Calculated properties

* Lu2Ta3N4 [P63/mmc, No. 194], compare: mixture: DFT-LDA V_0 (LDA) 11.93 Å^3/atom, LDA-calculated formation enthalpy ΔH_f at 0 K -1.705 eV per atom
* (01-1) Cs2Rb8Cr11Te16 surface [P1, No. 1]: r2SCAN meta-GGA (remark: perhaps lowered by a distortion) specific surface energy 0.23 J/m2
* Ra2HgSn [Fm-3m, No. 225], temperature: 300: r2SCAN meta-GGA κ_L along the highest-κ direction at room temperature (r2SCAN, BTE) 0.43 W/mK, lattice contribution to the thermal conductivity at room temperature (directional average, single isotope per element, r2SCAN + BTE) 0.43 W/mK, fractional four-phonon contribution to the inverse lifetime of heat-carrying phonons at room temperature from Boltzmann transport theory at the r2SCAN level 19.6 %, Λ_50 at room temperature (phonon BTE, r2SCAN) 3.8 nm, a-axis lattice thermal conductivity at room temperature (r2SCAN, phonon BTE) 0.43 W/mK, κ_lat,b (300 K, BTE, r2SCAN) 0.43 W/mK
* KBa11Ru3OsH24O3F [Pm, No. 6]: HSE06 hybrid DFT computed smallest direct gap 3.14 eV
* ZnBe3Te4 [I-42m, No. 121]: HSE06 hybrid DFT computed smallest direct gap 2.73 eV
* RbB4N4 [P-6m2, No. 187]: r2SCAN, from the optical spectrum Drude plasma frequency 2.43 eV
* (01-18) NaMgN surface [R3m, No. 160]: r2SCAN+rVV10 (remark: may be polar) specific surface energy 0.78 J/m2
* Zr2Ta2O9 [Pm]: HSE06 hybrid DFT computed bandgap energy 3.90 eV
* calcite-type AlBO3: HSE06 hybrid DFT computed smallest direct gap 8.05 eV
* YPdGeSi [Cmcm, No. 63]: r2SCAN+rVV10 computed bandgap energy 0.00 eV
* Al3CrO6 [R3]: r2SCAN meta-GGA ΔE_f -3.07 eV per atom
* RbTlCdSe3 [C2, No. 5]: r2SCAN+rVV10 volume per atom 32.0 Å^3/atom
* PbCu2O2 [C2/c, No. 15], temperature: 900, bands: hse06, carriers: electrons, doping: 19: strained cells' levels (r2SCAN, without spin-orbit coupling) electron deformation potential 1.9 eV
* RuRh2Si4 [I41/a, No. 88], temperature: 300: Boltzmann equation in PET-MAD, on a structure that the potential relaxed and DFT didn't average lattice thermal conductivity at room temperature from the Boltzmann transport equation with a machine-learned potential 9.27 W/mK, κ_ph at room temperature along the most thermally conductive direction, from the BTE using a machine learning potential (MLP) 9.74 W/mK, lattice thermal conductivity along the least conductive direction at room temperature (BTE, machine-learned potential) 9.04 W/mK, anisotropy factor κ_lat(max)/κ_lat(min) at room temperature from the BTE with MLIP force constants 1.08, isotopically pure mean κ_L at room temperature (MLIP, BTE) 9.35 W/mK, phonon ⟨Γ/ω⟩ at room temperature (MLIP, BTE) 1.20 %
* Pt4AsS7 [P2/m, No. 10]: r2SCAN meta-GGA B_0 59 GPa
* Er10Pb4C3 [I4/mmm, No. 139]: r2SCAN meta-GGA density ρ 10.43 g/cm^3, decomposition energy (negative if stable) 0 meV per atom, DOS at the Fermi level 0.35 per eV per atom
* BN [Pm, No. 6]: HSE06 hybrid DFT computed smallest direct gap 2.11 eV, density ρ 1.90 g/cm^3, decomposition energy (negative if stable) 32 meV per atom; vs experimental value: BN (hexagonal (h-BN), P63/mmc): smallest direct gap 6.45 eV (film, doped, 300 K, photocurrent excitation spectroscopy); BN (phase not stated): density 2.2 g/cm³ (293 K)
* GeSi2As3 [Cmc21]: r2SCAN+rVV10 B_0 37 GPa
* Ag2HgSiTe4 [I-4], temperature: 300: Boltzmann equation in r2SCAN lattice thermal conductivity (κ_xx + κ_yy + κ_zz)/3 at room temperature (r2SCAN, BTE) 0.49 W/mK, lowest principal lattice thermal conductivity at room temperature from the phonon Boltzmann equation with r2SCAN force constants 0.47 W/mK, ratio of maximum to minimum directional lattice thermal conductivity at room temperature from the Boltzmann transport equation with the r2SCAN functional 1.08, mean relative phonon linewidth at room temperature (BTE, r2SCAN) 7.02 %, proportion of κ_L due to wave-like phonon tunnelling at room temperature (Boltzmann equation, r2SCAN) 19.91 %
* Sc2SbTe [P63/mmc, No. 194]: r2SCAN+rVV10 shear modulus 43 GPa, elastic modulus (E) 107 GPa
* stannite-type Cu2ZnGeS4: AMSET without the carriers' screening of phonons (r2SCAN's bands fitted to HSE06's, with spin-orbit coupling) μ_h (AMSET, 900 K) 11 cm² V⁻¹ s⁻¹, p-type PF_max (AMSET, 900 K) 27.3 μW/(cm K²), Seebeck coefficient calculated with AMSET at 900 K and a hole concentration of 10¹⁹ cm⁻³ 532 uV/K, ZT_max (p-type, T = 900 K, κ_ph assumed) 1.18, μ_h (AMSET, 900 K, second-best axis) 11 cm² V⁻¹ s⁻¹, hole POP scattering rate at 900 K (undoped crystal) 152.8 per ps
* Ca2V2O7 [P21/c, No. 14]: r2SCAN+U shear modulus 28 GPa, elastic modulus (E) 75 GPa
* SrPr3Te4 [Pm-3m, No. 221]: r2SCAN meta-GGA B_0 54 GPa
* Si2Te3 [P1, No. 1], temperature: 300: r2SCAN+rVV10 lattice contribution to the thermal conductivity at room temperature (directional average, single isotope per element, r2SCAN + BTE) 0.83 W/mK, fractional four-phonon contribution to the inverse lifetime of heat-carrying phonons at room temperature from Boltzmann transport theory at the r2SCAN level 15.9 %, Λ_50 at room temperature (phonon BTE, r2SCAN) 36.0 nm